Q: What does LDA give for half-Heusler NbFeBi?
A: The effective mass of electrons is 0.32 m0.

Task: estimate the LDA result for B2NP in P3m1 (+1.5% biaxial strain in the (0001) plane).
Answer: effective mass of electrons 0.41 m0

Q: What does PBE give for Al3NP2 in Imm2, No. 44?
A: The effective mass of electrons is 0.35 m0.

Task: estimate the LDA result for cubic BaCl2 in Fm-3m, No. 225 (at 6 GPa).
Answer: effective mass of electrons 0.77 m0

Task: estimate the r²SCAN result for ordered Zn0.5Hg0.5Se in P3m1, No. 156 (remark: doubtful: the gap is so narrow that the bands may be inverted).
Answer: effective mass of electrons 0.03 m0

Q: What does PBEsol give for ordered Sc0.5In0.5N in P4/mmm, No. 123 (at 3 GPa) (remark: doubtful)?
A: The effective mass of electrons is 0.12 m0.

Task: estimate the LDA result for beta-SiC (under uniaxial strain of -2% in the [001] direction) (remark: doubtful: the result may have an error that comes from the set-up or the analysis).
Answer: effective mass of electrons 0.30 m0
In the lab, unstrained SiC (zincblende, F-43m) shows an electron mass of 0.31 m_e.

Q: What does PBEsol give for ilmenite-type MgGeO3?
A: The effective mass of electrons is 0.33 m0.

Task: estimate the PBEsol result for zinc-blende CdSe in F-43m, No. 216 (under uniaxial strain of -0.8% in the [001] direction).
Answer: effective mass of electrons 0.05 m0
Experimentally, CdSe (F-43m) has an electron mass of 0.119 m_e (film, doped, 10.5 nm, 4.2 K, cyclotron resonance).

Task: estimate the PBE result for antifluorite Li2Te in Fm-3m, No. 225.
Answer: effective mass of electrons 0.35 m0

Task: estimate the PBEsol result for NaCl-type BaTe (under biaxial strain of +1% in the (001) plane) (remark: doubtful).
Answer: effective mass of electrons 0.35 m0

Q: What does r²SCAN give for NaAsCO in R3m, No. 160?
A: The effective mass of electrons is 0.67 m0.

Task: estimate the PBEsol result for luzonite-type In0.25Ga0.75P.
Answer: effective mass of electrons 0.12 m0

Task: estimate the PBE result for rock-salt CaSe in Fm-3m, No. 225 ((001) plane strained biaxially by -3%, remaining dimensions unchanged) (remark: doubtful).
Answer: effective mass of electrons 0.36 m0

Task: estimate the GLLB-SC result for InI in Cmcm, No. 63 (at 2 GPa).
Answer: effective mass of electrons 0.19 m0

Q: What does PBEsol give for GaAl2N3 in I4/mmm, No. 139 (under uniaxial strain of +3% in the [100] direction)?
A: The effective mass of electrons is 0.35 m0.

Q: What does PBEsol give for antifluorite Na2Se (at 1 GPa)?
A: The effective mass of electrons is 0.23 m0.

Q: What does BLYP give for CaCN2 in R-3m, No. 166?
A: The effective mass of electrons is 0.63 m0.

Task: estimate the PBE+D4 result for NaInO2 in R-3m, No. 166 (under uniaxial strain of -2.25% in the [0001] direction).
Answer: effective mass of electrons 0.27 m0

Task: estimate the LDA result for ordered Sc0.5Al0.5N in P4/mmm, No. 123 (under uniaxial strain of -1.5% in the [110] direction).
Answer: effective mass of electrons 0.19 m0

Task: estimate the PBEsol result for rock-salt ZnO in Fm-3m (at 12 GPa).
Answer: effective mass of electrons 0.21 m0
Experimentally, ZnO (hexagonal (C6v), P63mc) at ambient pressure has an electron mass of 0.28 m_e (single crystal).

Task: estimate the r²SCAN result for zinc-blende CdTe in F-43m (at 3 GPa).
Answer: effective mass of electrons 0.10 m0
In experiments on CdTe (zincblende, F-43m) at ambient pressure, the electron mass is 0.11 m_e (300 K).

Task: estimate the PBE result for galena (PbS).
Answer: effective mass of electrons 0.13 m0
Experimentally, PbS (Fm-3m) has an electron mass of 0.16 m_e (300 K, n-type, 1-17e17 cm-3, apparent Faraday mass assuming spherical energy surfaces, Faraday rotation).

Q: What does RPBE give for GaAlN2 in P3m1 (-1.2% biaxial strain in the (0001) plane)?
A: The effective mass of electrons is 0.23 m0.

Q: What does r²SCAN+D4 give for zinc-blende AlP (under uniaxial strain of +2.4% in the [001] direction)?
A: The effective mass of electrons is 0.33 m0.

Task: estimate the PBEsol result for rosiaite (PbSb2O6).
Answer: effective mass of electrons 0.40 m0

Q: What does PBEsol give for LiMgAs in F-43m (at 20 GPa)?
A: The effective mass of electrons is 0.27 m0.

Q: What does PBE give for LuVS4 in I4_1/amd, No. 141?
A: The effective mass of electrons is 0.54 m0.

Q: What does PBE give for cubic CdS in F-43m, No. 216 (under biaxial strain of -0.75% in the (111) plane)?
A: The effective mass of electrons is 0.12 m0.
Measurements on unstrained CdS (hexagonal, P63mc) find an electron mass of 0.21 m_e.

Task: estimate the non-SCC DFTB+LJ (tight binding) result for BN in P-6m2, No. 187 (under biaxial strain of -1.5% in the (0001) plane) (remark: doubtful).
Answer: effective mass of electrons 0.75 m0

Q: What does PBEsol give for wulfenite (PbMoO4)?
A: The effective mass of electrons is 0.96 m0.

Q: What does PBEsol give for geikielite (MgTiO3) in R-3, No. 148 (remark: doubtful)?
A: The effective mass of electrons is 3.60 m0.